DFT results

DFT (PBEsol) run on magnesium metasilicate (MgSiO3) in R-3c, No. 167 finished: total (electronic + ionic) dielectric constant = 20.2; vs observed: MgSiO3 (phase not stated): static permittivity = 6 (ceramic, at 1 MHz)
DFT (PBEsol) run on ScGaAlN3 in P3m1 finished: total (electronic + ionic) dielectric constant = 38.2
DFT (PBEsol) run on BeCdSSe in P3m1, No. 156 (remark: doubtful) finished: total (electronic + ionic) dielectric constant = 10.0
DFT (PBEsol) run on wurtzite InP in P63mc (remark: doubtful) finished: total (electronic + ionic) dielectric constant = 14.1; vs observed: InP (cubic, F-43m): static permittivity = 12.4
DFT (PBEsol) run on Al4P3As in P-4m2, on the lattice of Ga4P3As finished: total (electronic + ionic) dielectric constant = 10.7
DFT (PBEsol) run on PbZnS2 in P-4m2 finished: total (electronic + ionic) dielectric constant = 12.6
DFT (PBEsol) run on LiTe2Y in R-3m, No. 166 finished: total (electronic + ionic) dielectric constant = 19.9
DFT (PBEsol) run on rhombohedral aluminum carbide, +1% biaxial strain in the (0001) plane finished: total (electronic + ionic) dielectric constant = 18.0
DFT (PBEsol) run on Mo2O8PbSr in I-4, No. 82 finished: total (electronic + ionic) dielectric constant = 17.7
DFT (PBEsol) run on Rb6SeTe2 in Immm, No. 71 finished: total (electronic + ionic) dielectric constant = 6.1
DFT (PBEsol) run on C2SiTi in P3m1, No. 156 (remark: doubtful) finished: total (electronic + ionic) dielectric constant = 23.1
DFT (PBEsol) run on 3R-copper aluminum oxide, at 12 GPa finished: total (electronic + ionic) dielectric constant = 9.6; vs observed: CuAlO2 (R-3m) at ambient pressure: static permittivity = 9.3 (single crystal, in the basal plane, infrared reflectance and fringe fit)